- HfP [Fm-3m]: PET-OMat-S (machine-learned potential) Voigt–Reuss–Hill shear modulus 74.23 GPa, Young's modulus (Voigt–Reuss–Hill average) 189.1 GPa, stiffness matrix element C11 342.7 GPa, stiffness matrix element C12 37.34 GPa, stiffness matrix element C44 43.70 GPa, Voigt-Reuss-Hill Poisson ratio ν$_{VRH}$ 0.274
- In3PAs2 [Imm2]: DFT-LDA (remark: doubtful) Voigt–Reuss–Hill shear modulus 27.46 GPa, Young's modulus (Voigt–Reuss–Hill average) 71.94 GPa, Voigt-Reuss-Hill Poisson ratio ν$_{VRH}$ 0.310, Vickers hardness predicted by an empirical model 4.147 GPa, v$_L$ (polycrystal) 4.278 km/s, transverse acoustic velocity v$_T$ in polycrystalline form 2.246 km/s
- TiGeO4 [Cmmm], on the lattice of SnGeO4: PET-OMat-S+D3(BJ) (machine-learned potential) Voigt–Reuss–Hill shear modulus 97.89 GPa, Young's modulus (Voigt–Reuss–Hill average) 238.1 GPa, Voigt-Reuss-Hill Poisson ratio ν$_{VRH}$ 0.216, v$_L$ (polycrystal) 7.624 km/s, transverse acoustic velocity v$_T$ in polycrystalline form 4.589 km/s, θ$_D$ from elastic constants 679.7 K
- Y$_2$PICl$_2$ [Pmmm, #47]: PET-MAD-S 1.6 (machine-learned potential) Voigt–Reuss–Hill shear modulus 29.47 GPa, Young's modulus (Voigt–Reuss–Hill average) 74.54 GPa
- NiAs-type BeTe [P63/mmc]: DFT (PBE) (remark: doubtful) Voigt–Reuss–Hill shear modulus 47.52 GPa, Young's modulus (Voigt–Reuss–Hill average) 122.8 GPa
- NbCo$_6$Ge$_6$ [P6/mmm, #191]: MACE-MPA-0 (machine-learned potential) Voigt–Reuss–Hill shear modulus 77.04 GPa, Young's modulus (Voigt–Reuss–Hill average) 201.8 GPa, stiffness matrix element C11 281.9 GPa, stiffness matrix element C12 129.7 GPa, stiffness matrix element C13 100.3 GPa, stiffness matrix element C33 368.8 GPa
- Ta$_2$AlGe [Immm, #71]: PET-OMAD-S (machine-learned potential) Voigt–Reuss–Hill shear modulus 62.28 GPa, Young's modulus (Voigt–Reuss–Hill average) 164.9 GPa, Voigt-Reuss-Hill Poisson ratio ν$_{VRH}$ 0.324, v$_L$ (polycrystal) 4.527 km/s, transverse acoustic velocity v$_T$ in polycrystalline form 2.310 km/s, θ$_D$ from elastic constants 303.2 K
- zinc-blende SiGe [F-43m]: DFT (PBEsol) Voigt–Reuss–Hill shear modulus 56.30 GPa, Young's modulus (Voigt–Reuss–Hill average) 137.3 GPa, energy relative to the P3m1 phase -1.19 meV atom⁻¹
- TaTe4 [P4/mcc]: MACE-MPA-0 (machine-learned potential) Voigt–Reuss–Hill shear modulus 24.34 GPa, Young's modulus (Voigt–Reuss–Hill average) 60.33 GPa, stiffness matrix element C11 84.14 GPa, stiffness matrix element C12 29.80 GPa, stiffness matrix element C13 14.24 GPa, stiffness matrix element C33 67.84 GPa
- W3Mo2N5 [Amm2]: PET-OMat-S (machine-learned potential) Voigt–Reuss–Hill shear modulus 133.2 GPa, Young's modulus (Voigt–Reuss–Hill average) 355.3 GPa
- Cd2ZnSe3 [Imm2]: Stillinger-Weber (force field) Voigt–Reuss–Hill shear modulus 30.25 GPa, Young's modulus (Voigt–Reuss–Hill average) 77.17 GPa, Voigt-Reuss-Hill Poisson ratio ν$_{VRH}$ 0.276, v$_L$ (polycrystal) 4.166 km/s, transverse acoustic velocity v$_T$ in polycrystalline form 2.319 km/s, θ$_D$ from elastic constants 259.8 K
- Mg$_2$TiGeO$_6$ [R3, #146]: rigid-ion Morse (force field) Voigt–Reuss–Hill shear modulus 89.41 GPa, Young's modulus (Voigt–Reuss–Hill average) 230.6 GPa, stiffness matrix element C11 307.1 GPa, stiffness matrix element C12 129.2 GPa, stiffness matrix element C13 102.7 GPa, stiffness matrix element C33 364.3 GPa
- Cs$_2$Te (cesium telluride) [Fm$\bar{3}$m, #225]: PET-OMat-S (machine-learned potential) Voigt–Reuss–Hill shear modulus 4.13 GPa, Young's modulus (Voigt–Reuss–Hill average) 10.88 GPa, stiffness matrix element C11 16.72 GPa, stiffness matrix element C12 6.46 GPa, stiffness matrix element C44 3.58 GPa, Voigt-Reuss-Hill Poisson ratio ν$_{VRH}$ 0.316
- Sn$_2$PtS$_6$ [P$\bar{3}$m1, #164]: DFT-LDA Voigt–Reuss–Hill shear modulus 30.18 GPa, Young's modulus (Voigt–Reuss–Hill average) 75.47 GPa, stiffness matrix element C11 165.5 GPa, stiffness matrix element C12 49.88 GPa, stiffness matrix element C13 31.42 GPa
- K$_3$Cl$_2$I [P$\bar{6}$m2, #187]: SevenNet-l3i5+D3(BJ) (machine-learned potential) Voigt–Reuss–Hill shear modulus 7.32 GPa, Young's modulus (Voigt–Reuss–Hill average) 18.95 GPa, stiffness matrix element C11 23.15 GPa, stiffness matrix element C12 12.03 GPa, stiffness matrix element C13 9.27 GPa, stiffness matrix element C33 31.24 GPa
- 1T-PtS2 [P-3m1]: vdW-DF-C09 (remark: doubtful: it relaxed to a cell whose proportions differ from the given one's by over 8%) Voigt–Reuss–Hill shear modulus 48.92 GPa, Young's modulus (Voigt–Reuss–Hill average) 117.7 GPa, stiffness matrix element C11 228.9 GPa, stiffness matrix element C12 69.59 GPa, stiffness matrix element C13 42.99 GPa, stiffness matrix element C33 41.93 GPa
- ferroselite (iron diselenide): DFT (PBEsol) Voigt–Reuss–Hill shear modulus 102.9 GPa, Young's modulus (Voigt–Reuss–Hill average) 247.7 GPa
- MnNbO$_4$ [Cmmm, #65]: DFT (PBEsol) (remark: not the ground state) Voigt–Reuss–Hill shear modulus 76.32 GPa, Young's modulus (Voigt–Reuss–Hill average) 194.4 GPa, maximum atom-resolved spin moment 3.544 Bohr magnetons, Voigt-Reuss-Hill Poisson ratio ν$_{VRH}$ 0.274, v$_L$ (polycrystal) 6.810 km/s, transverse acoustic velocity v$_T$ in polycrystalline form 3.801 km/s
- L12 Ni$_3$Fe: MACE-MPA-0 (machine-learned potential) Voigt–Reuss–Hill shear modulus 103.2 GPa, Young's modulus (Voigt–Reuss–Hill average) 266.4 GPa, stiffness matrix element C11 307.8 GPa, stiffness matrix element C12 164.3 GPa, stiffness matrix element C44 131.7 GPa, Voigt-Reuss-Hill Poisson ratio ν$_{VRH}$ 0.291 [lab value: C11 = 250.8 GPa (rectangular parallelepiped resonance), C12 = 153.8 GPa (rectangular parallelepiped resonance), C44 = 123 GPa (rectangular parallelepiped resonance)]
- AlPO$_4$ (aluminum phosphate) [I$\bar{4}$, #82]: PET-OMAD-S (machine-learned potential) Voigt–Reuss–Hill shear modulus 22.25 GPa, Young's modulus (Voigt–Reuss–Hill average) 48.05 GPa, stiffness matrix element C11 62.75 GPa, stiffness matrix element C12 -25.90 GPa, stiffness matrix element C13 12.91 GPa, stiffness matrix element C33 57.48 GPa [lab value: AlPO4 (berlinite, P3121): shear modulus = 33 GPa (298 K, isotropic average, constant electric field)]
- In$_4$PAs$_3$ [Cmm2, #35]: GFN1-xTB (tight binding) Voigt–Reuss–Hill shear modulus 15.39 GPa, Young's modulus (Voigt–Reuss–Hill average) 42.31 GPa, Voigt-Reuss-Hill Poisson ratio ν$_{VRH}$ 0.374, Vickers hardness predicted by an empirical model 2.324 GPa, v$_L$ (polycrystal) 3.780 km/s, transverse acoustic velocity v$_T$ in polycrystalline form 1.694 km/s
- TiTaGe$_2$Si$_2$ [F222, #22]: PET-OMat-S (machine-learned potential) Voigt–Reuss–Hill shear modulus 99.45 GPa, Young's modulus (Voigt–Reuss–Hill average) 242.2 GPa, Voigt-Reuss-Hill Poisson ratio ν$_{VRH}$ 0.218, v$_L$ (polycrystal) 5.970 km/s, transverse acoustic velocity v$_T$ in polycrystalline form 3.586 km/s, θ$_D$ from elastic constants 474.7 K
- In5PAs4 [I-4m2]: MACE-MPA-0 (machine-learned potential) Voigt–Reuss–Hill shear modulus 22.08 GPa, Young's modulus (Voigt–Reuss–Hill average) 58.53 GPa, stiffness matrix element C11 91.86 GPa, stiffness matrix element C12 28.37 GPa, stiffness matrix element C13 47.29 GPa, stiffness matrix element C33 72.57 GPa
- YSi$_2$NbO$_8$ [I$\bar{4}$, #82]: SevenNet-l3i5 (machine-learned potential) Voigt–Reuss–Hill shear modulus 75.72 GPa, Young's modulus (Voigt–Reuss–Hill average) 202.7 GPa, stiffness matrix element C11 352.1 GPa, stiffness matrix element C12 172.6 GPa, stiffness matrix element C13 144.9 GPa, stiffness matrix element C33 275.1 GPa
- InGa$_2$Sb$_3$ [P6$_3$mc, #186]: DFT (PBE) Voigt–Reuss–Hill shear modulus 23.09 GPa, Young's modulus (Voigt–Reuss–Hill average) 58.34 GPa, stiffness matrix element C11 72.80 GPa, stiffness matrix element C12 27.73 GPa, stiffness matrix element C13 19.77 GPa, stiffness matrix element C33 89.57 GPa
- In$_2$AlSb$_3$ [P3m1, #156]: DFT (PBEsol) Voigt–Reuss–Hill shear modulus 23.15 GPa, Young's modulus (Voigt–Reuss–Hill average) 59.52 GPa, stiffness matrix element C11 81.25 GPa, stiffness matrix element C12 31.09 GPa, stiffness matrix element C13 26.08 GPa, stiffness matrix element C33 86.89 GPa
- Ti2TaNbCo8 [R3m]: MACE-MPA-0 (machine-learned potential) Voigt–Reuss–Hill shear modulus 72.55 GPa, Young's modulus (Voigt–Reuss–Hill average) 195.2 GPa, stiffness matrix element C11 315.5 GPa, stiffness matrix element C12 161.5 GPa, stiffness matrix element C13 154.7 GPa, stiffness matrix element C33 323.9 GPa
- Ti$_2$PtNiSi$_2$ [Pmn2$_1$, #31]: SevenNet-l3i5 (machine-learned potential) Voigt–Reuss–Hill shear modulus 66.53 GPa, Young's modulus (Voigt–Reuss–Hill average) 177.2 GPa, Voigt-Reuss-Hill Poisson ratio ν$_{VRH}$ 0.331, v$_L$ (polycrystal) 5.774 km/s, transverse acoustic velocity v$_T$ in polycrystalline form 2.901 km/s, θ$_D$ from elastic constants 400.0 K
- Ga$_6$AlAs$_3$Sb$_4$ [R3m, #160]: PET-OMat-S (machine-learned potential) Voigt–Reuss–Hill shear modulus 30.23 GPa, Young's modulus (Voigt–Reuss–Hill average) 75.38 GPa, stiffness matrix element C11 93.93 GPa, stiffness matrix element C12 29.56 GPa, stiffness matrix element C13 23.83 GPa, stiffness matrix element C33 104.0 GPa
- CsKH$_6$HfO$_6$ [R3, #146]: SevenNet-0 (machine-learned potential) Voigt–Reuss–Hill shear modulus 8.38 GPa, Young's modulus (Voigt–Reuss–Hill average) 22.95 GPa, stiffness matrix element C11 40.34 GPa, stiffness matrix element C12 16.25 GPa, stiffness matrix element C13 29.27 GPa, stiffness matrix element C33 41.85 GPa
- hexagonal-diamond Ge [P63/mmc]: DFT (PBE) (remark: doubtful) Voigt–Reuss–Hill shear modulus 43.06 GPa, Young's modulus (Voigt–Reuss–Hill average) 103.8 GPa, stiffness matrix element C11 119.3 GPa, stiffness matrix element C12 29.71 GPa, stiffness matrix element C13 23.35 GPa, stiffness matrix element C33 138.7 GPa [lab value: Ge (Fd-3m): shear modulus = 52 GPa (300 K), Young's modulus = 133 GPa (single crystal, 298 K, whisker, along its axis)]
- Ni$_2$Cu$_5$ [R$\bar{3}$m, #166]: SevenNet-0 (machine-learned potential) Voigt–Reuss–Hill shear modulus 41.91 GPa, Young's modulus (Voigt–Reuss–Hill average) 115.2 GPa, stiffness matrix element C11 218.7 GPa, stiffness matrix element C12 126.6 GPa, stiffness matrix element C13 111.0 GPa, stiffness matrix element C33 239.3 GPa